Computed values

- hcp Tc(0001) slab in P63/mmc, 8.8 Å film: DFT-PBE electron work function 4.66 eV [lab value: Tc (P63/mmc): work function 4.88 eV (polycrystal)]
- monoclinic InScTe3 in Cm, 2D slab, 3 layers: DFT (LDA) (remark: doubtful) electron work function 4.89 eV
- orthorhombic ordered Ta0.5Nb0.5(010) slab in Cmme, 7.0 Å film: DFT-PBE electron work function 4.67 eV
- rhombohedral ordered Sc0.5In0.5N(10-10) slab in R-3m, 4.7 Å film: DFT-PBEsol electron work function 3.72 eV
- orthorhombic CrFeRh2(110) slab in Pmmm, 4.2 Å film: r2SCAN+rVV10 (remark: doubtful) electron work function 4.72 eV
- tetragonal NbAs(100) slab in I41md, 5.2 Å film: DFT (LDA) electron work function 4.70 eV
- LaMnAs, (100) film, about 8 Å thick (on the ordered crystal's own axes), with Y for the outermost La: DFT-PBEsol electron work function 3.29 eV
- Si5C, (11-20) film, about 7 Å thick ({110} on the underlying cubic axes): DFT-PBE electron work function 4.86 eV
- face-centered cubic Rh(110) slab, 8.0 Å film: DFT (LDA) electron work function 4.86 eV [lab value: work function 4.8 eV ((110) face)]
- CuAl2-type Ta2Ni in I4/mcm, (101) surface, 9.6 Å film: DFT-r2SCAN electron work function 4.31 eV
- rhombohedral PtTe(10-11) slab in R-3m, 10.1 Å film: DFT-PBE electron work function 4.70 eV
- orthorhombic TiTaO4(010) slab in Cmmm, 13.5 Å film: DFT-PBEsol electron work function 4.32 eV